DFT results

RhCu3Al3 (space group R3m) by PET-OMat-S (machine-learned potential) => lowest optical phonon at the zone centre (negative if imaginary) 53.92 cm⁻¹
hexagonal gadolinium oxide, ε$_{biax}$ = -1.6% in the (11$\bar{2}$0) plane by PBEsol (remark: doubtful) => hole mass (harmonic mean over directions) 1.015 m_e
Rb$_2$AgBr$_7$ (rubidium silver bromide) (space group I4/mmm, tetragonal) by LAK => hole mass (harmonic mean over directions) 0.408 m_e
Ni3S2 (space group Cmcm) by PBEsol+DMFT => calculated band gap 0.0 eV [experiment: Ni3S2 (R32): band gap = 0 eV (a metal, no gap)]
BaTa$_2$S$_6$ (barium tantalum sulfide) (space group C2/m, monoclinic), ε$_{biax}$ = +1% in the (100) plane by HSE06 => lattice constant a 11.79 Å, lattice constant b 4.762 Å, lattice constant c 9.497 Å, density 4.672 g/cm³, mean distance to the nearest neighbour 2.412 Å, shortest distance from Ta to its first shell of neighbours 2.258 Å
W-Co compound WCo$_4$ (space group I4/m, tetragonal) by r²SCAN => density 12.05 g/cm³, mean distance to the nearest neighbour 2.442 Å, lattice constant a 5.633 Å, lattice constant c 3.643 Å, mean distance from the Co site to its 12 nearest neighbours 2.535 Å
Rh$_6$SbTa (space group P4/mmm, tetragonal) by WC => density of states within about 0.2 eV of the Fermi level 0.615 states/eV per atom
Mn-Pd compound MnPd$_7$ (space group I4/mmm, tetragonal) by mBEEF => calculated band gap 0.0 eV